Computed values

- (0 0 1)-oriented orthorhombic NbWB surface (space group Cmcm), t$_{film}$ = 7.9 Å: r2SCAN nearest-neighbor distance averaged over all atoms 2.215 Å, height difference between the highest and lowest nuclei in the film 6.251 Å, smallest interatomic separation 1.769 Å
- orthorhombic Y$_3$Sc$_2$InN$_6$ (space group Pmm2): SCAN (remark: doubtful) effective mass of electrons 0.28 m0
- (1 0 0)-oriented triclinic CuClI surface (space group P-1), t$_{film}$ = 8.1 Å: HSE06 computed band-gap energy 0.00 eV
- scheelite-type PbMoO$_4$: PET-OMat-S (machine-learned potential) elastic modulus C$_{44}$ 22.66 GPa, Poisson's ratio ν$_H$ in the Hill approximation 0.345, v$_L$ (polycrystal) 3.840 km/s, shear sound speed (polycrystalline) 1.868 km/s, θ$_D$^el 250.5 K; vs expt.: C44 26.4 GPa (single crystal, 293 K), Poisson's ratio 0.348 (298 K, Hill average from single-crystal elastic constants, ultrasonic pulse), longitudinal speed of sound 3.66 km/s, transverse speed of sound 1.876 km/s (298 K, Hill average from single-crystal elastic constants, ultrasonic pulse), Debye temperature 190 K (from elastic constants)
- orthorhombic Ba$_2$MgAl$_3$Ge$_4$ (space group C222), Ga replacing Al (5-fold site), on 1 of 9 sublattice sites: SOGGA N(E) within ~0.4 eV of E$_F$ 0.317 states/eV per atom
- (11-20)-oriented trigonal Fe$_3$Co$_2$Ni surface (space group P3m1), t$_{film}$ = 4.9 Å: r2SCAN (remark: not the ground state) electron work function 4.19 eV
- monoclinic Sn$_2$PtSe$_6$ (space group C2/m): HISS+SOC computed minimum direct energy gap 1.816 eV
- (11-20)-oriented trigonal ZrGe$_2$O$_6$ surface (space group P-31m), t$_{film}$ = 9.8 Å: HSEsol E$_{vac}$ − E$_{CBM}$ 3.35 eV
- (10-10)-oriented trigonal FeCo$_3$Pd$_2$ surface (space group P-3m1), t$_{film}$ = 6.8 Å: HSE06 N(E) within ~0.2 eV of E$_F$ 0.285 states/eV per atom, electron spin polarization in an energy window around E$_F$ -29.96 %, maximum local spin moment 3.224 μ_B
- ScZrTaO6 (space group P42nm), (100) surface, 4.8 Å film: HISS+SOC ionization potential (IP) 9.52 eV
- tetragonal Mg$_2$AgGaTe$_4$ (space group I-42m): PBEsol computed max. energy gap near E$_F$ 1.177 eV, computed energy gap between occupied and unoccupied states 1.177 eV
- orthorhombic Mg$_2$Cd$_3$S$_4$Se (space group Imm2): HLE16 effective mass of electrons 0.30 m0
- (1 1 0)-oriented tetragonal Ti$_2$CoCu surface (space group P4mm), t$_{film}$ = 6.4 Å: r2SCAN electron work function 4.32 eV
- trigonal HgSnS (space group P3m1): PBEsol (remark: doubtful: it relaxed to a cell whose proportions differ from the given one's by over 8%) minimum optical phonon frequency ω$_{min}$ at the Γ point (imaginary modes negative) 71.45 cm^-1
- LiAlSe₂ (space group I4̄2d), Va_Se⁰, 32-atom simulation cell: r2SCAN computed max. energy gap near E$_F$ 3.045 eV, computed energy gap between occupied and unoccupied states 3.045 eV; vs expt.: undoped LiAlSe2 (Pna21): band gap 3.6 eV (powder, optical band gap)
- tetragonal Cu$_2$CrSe$_4$ (space group I-42m), atomically thin sheet, thickness 1 layer: HSE06 computed band-gap energy 0.97 eV
- rhombohedral SrMnF$_6$ (space group R-3m): AM05 computed max. energy gap near E$_F$ 2.111 eV, computed energy gap between occupied and unoccupied states 2.111 eV
- (1 0 0)-oriented monoclinic ZrTiGeSi$_3$ surface (space group C2), t$_{film}$ = 6.5 Å: r2SCAN electron work function 4.13 eV
- (11-20)-oriented hexagonal ZrAgAl surface (space group P6$_3$/mmc), t$_{film}$ = 4.5 Å: HSE06 electron work function 4.28 eV
- monoclinic Sc$_6$GeSe$_2$S$_3$ (space group C2/m): rev-vdW-DF2 N(E) within ~0.4 eV of E$_F$ 0.464 states/eV per atom
- monoclinic Hf$_4$ZrSe$_{10}$ (space group C2/m): HSE06+D3 average layer spacing d$_{avg}$ 6.325 Å
- Hf2TiCrN4 (space group I-4m2), Fe substituting for Cr, 1 in 4: PBEsol substitution energy E$_{sub}$ 0.70 eV
- (1 0 1)-oriented tetragonal Zr$_4$AlAs surface (space group P4/mcc), t$_{film}$ = 6.3 Å: r2SCAN surface energy 1.82 J m-2
- trigonal TiMo$_2$Se$_6$ (space group P3m1): LDA N(E) within ~0.4 eV of E$_F$ 0.225 states/eV per atom
- (1 0 1)-oriented tetragonal Ru$_2$PtAl$_3$ surface (space group P4/mmm), t$_{film}$ = 5.7 Å: PET-OMat-S (machine-learned potential) surface energy 2.30 J m-2
- (1 0 0)-oriented tetragonal CdHg$_4$Se$_2$Te$_3$ surface (space group I-4m2), t$_{film}$ = 4.5 Å: r2SCAN computed minimum direct energy gap 1.337 eV
- tetragonal Ba$_2$Cu$_3$BiO$_6$ (space group P4/mmm), neutral Bi vacancy, pure-element reservoirs, 48-atom supercell: MACE-MPA-0 (machine-learned potential) formation energy 3.14 eV
- tetragonal Y$_4$SnBi$_2$ (space group I-42d): r²SCAN+rVV10 N(E) within ~0.4 eV of E$_F$ 0.854 states/eV per atom
- rhombohedral ZnSiN$_2$ (space group R3m), neutral Zn interstitial, calculated in a cell of 28 atoms: r²SCAN+D3(BJ) (remark: doubtful: the result may have an error that comes from the set-up or the analysis) maximum host-atom displacement Δr$_{max}$ 1.690 Å
- rhombohedral NaCa$_3$Ta$_4$N$_8$ (space group R-3m): PET-MAD-S 1.6 (machine-learned potential) volume per atom 12.0 Å3/atom
- AlB2-type CrB$_2$, P replacing B, 12.5% P doping: HISS N(E) within ~0.4 eV of E$_F$ 0.215 states/eV per atom, electron spin polarization in an energy window around E$_F$ 38.23 %, total magnetic moment per cell 11.07 μ_B, maximum local spin moment 2.920 μ_B
- (1 0 0)-oriented tetragonal Cs$_2$CdGeTe$_4$ surface (space group I-42m), t$_{film}$ = 9.0 Å: r2SCAN computed minimum direct energy gap 1.615 eV